DFT results

At the PBEsol level, the P_N defect in anti-ReO3 tricopper nitride (1 of 8 replaced) shows a lattice constant a of 3.802 Å, an average of the 6 shortest interatomic distances from the doping site of 2.209 Å and an atomic volume change ΔΩ/Ω_0 of 1.531 %. According to PBEsol, a (001) film of barium dichloride (~9 Å thick) has a lattice constant a of 4.686 Å, a unit-cell parameter b of 7.781 Å, a mean nearest-neighbour distance of 3.025 Å and a thickness between the outermost atoms of 7.940 Å. At the r²SCAN level, TiHfCN in R3m shows a lattice constant a of 3.144 Å and a c-axis length of 15.37 Å. According to PBEsol, molybdenum tetraboride in Immm has a lattice constant a of 2.941 Å, a unit-cell parameter b of 4.953 Å, a c-axis length of 5.760 Å, a volumetric mass density of 5.508 g/cc, a mean nearest-neighbour distance of 1.860 Å and an average nearest-neighbor distance around Mo (CN = 12) of 2.272 Å. Measurements on MoB4 (hexagonal) find a density of 6.18 g/cm³ (theoretical density from lattice). At the r²SCAN level, B2 RuAl in Pm-3m shows a lattice constant a of 2.982 Å, a volumetric mass density of 8.019 g/cc, a mean nearest-neighbour distance of 2.583 Å and a closest atom–atom distance of 2.583 Å. In experiments on it, a = 2.992 Å (diffraction) and the density is 7.87 g/cm³ (CsCl type (B2), theoretical density). At the PBE level, the Sn_Si defect (next to 4 Si and 4 Zr) in zirconium disilicide in Cmcm (biaxial ε_∥ = +1.2% on (001), doping level 1/20) shows a lattice constant a of 3.750 Å, a unit-cell parameter b of 14.98 Å, a c-axis length of 3.687 Å, an average of the 8 shortest interatomic distances from the doping site of 2.832 Å and an atomic volume change ΔΩ/Ω_0 of 0.934 %. At the PBE level, RhPtO4 in Cmmm shows a lattice constant a of 6.422 Å, a unit-cell parameter b of 6.472 Å, a c-axis length of 3.160 Å, a volumetric mass density of 9.154 g/cc, a mean nearest-neighbour distance of 1.987 Å and a closest atom–atom distance of 1.986 Å. According to PBEsol, the Ti_Sb defect in a sheet of BiSbTe3 (1 of 4 replaced) has a lattice constant a of 4.268 Å, a unit-cell parameter b of 7.383 Å, a thickness between the outermost atoms of 7.440 Å, an average of the 6 shortest interatomic distances from the doping site of 2.820 Å and a ΔA_atom/A_atom of -0.720 %.